Simulation summary

NbPt2 (space group Cmcm) by SevenNet-0 (machine-learned potential) -> shear modulus (VRH average) 29.12 GPa, modulus of elasticity (Hill average) 83.13 GPa, Poisson's ratio (Hill) 0.427, polycrystalline longitudinal elastic wave velocity vl 3.768 km s⁻¹, vt (polycrystal) 1.341 km s⁻¹, Debye temperature (elastic) 178.1 K
Au₂ZnSiTe₄ (space group I4̄) by PBEsol -> lowest q = 0 optical phonon frequency ν_opt (minus sign if imaginary) 21.99 cm^-1
K₃Ag₃Sb₂ (space group R3̄m) by r2SCAN (remark: without LO-TO splitting) -> top zone-centre optical mode 200 cm^-1
MgPtAs (space group F4̄3m) by PET-OMat-S (machine-learned potential) -> lowest q = 0 optical phonon frequency ν_opt (minus sign if imaginary) 96.59 cm^-1
Ca₃SeSiC₂ (space group Cmmm) by optB86b-vdW -> effective mass of electrons 0.28 m_0
AgCu₂AuSn₂ (space group I4mm) by r2SCAN -> density of states within about 0.2 eV of the Fermi energy 0.295 states/eV per atom
L10 CoPt (space group P4/mmm) by r2SCAN -> a-axis lattice constant 2.674 Å, lattice parameter c 3.730 Å, D_calc 15.81 g/cc, ⟨dNN⟩ 2.656 Å, distance from cobalt to the closest atom in its first coordination shell 2.656 Å, maximum distance from Co to its first-shell neighbors 2.674 Å; vs experiment: a = 2.691, c = 3.684 Å (diffraction); CoPt (phase not stated): density = 15.74 g/cm³ (annealed, partially ordered)
MgScPdSn (space group F4̄3m) by HISS -> density of states within about 0.2 eV of the Fermi energy 0.353 states/eV per atom